Simulation summary

Crystal, Symmetry, Theory, Remark, Formation energy [eV/atom], experimental value
orthorhombic GeZr₂SnO₈, Amm2, MACE-MPA-0 (machine-learned potential), -, -2.50, -
Cs4PCl, P-6m2, r2SCAN meta-GGA, doubtful: it includes the strain energy of another functional's geometry, -0.87, -
trigonal Hf₂SSe₃, P3m1, DFT-LDA, -, -1.42, -
trigonal cadmium manganese sulfide CdMnS₂, P3̄m1, r2SCAN meta-GGA, not the ground state, -0.85, -
cubic nickel silicide NiSi, Fm3̄m, DFT (PBE), doubtful: it includes the strain energy of another functional's geometry, 0.03, NiSi (Pnma): formation enthalpy = -86.3 kJ/mol
monoclinic manganese iodide MnI₂, C2/m, rev-vdW-DF2, -, -0.68, MnI2 (P-3m1): formation enthalpy = -59.3 kcal/mol (298 K)
Nb6AlAs, Pm-3, DFT-LDA, -, -0.30, -
PbSnSbF, Amm2, DFT (PBEsol), doubtful: it includes the strain energy of another functional's geometry, -0.59, -
ZrNb5CN5, P4mm, DFT (PBEsol), -, -1.25, -
orthorhombic Hf-Zr-Cr compound HfZr₂Cr, Pmmm, MACE-MPA-0 (machine-learned potential), -, 0.26, -
In2GaPSb2, P3m1, r²SCAN+D4, -, -0.22, -
tetragonal scandium ruthenium palladium carbide Sc₂Ru₃Pd₃C₂, P4̄m2, revPBE, -, -0.27, -